Computed values

Formula, Space group, Theory, Formation energy [eV/atom], lab value
Bi3Sc2Sb3S12, "R3, no. 146", LDA, -0.75, -
CuZr2Sb3, P-4m2, LAK, -0.42, -
AlCuNi2, "Pmmm, no. 47", AM05, -0.37, "AlCuNi2 (alloy, Pm-3m): formation enthalpy = -155.6 kJ/mol (high-temperature direct reaction calorimetry)"
ordered Mg0.75Cd0.25S, "P-43m, no. 215", vdW-DF3-opt2, -1.36, -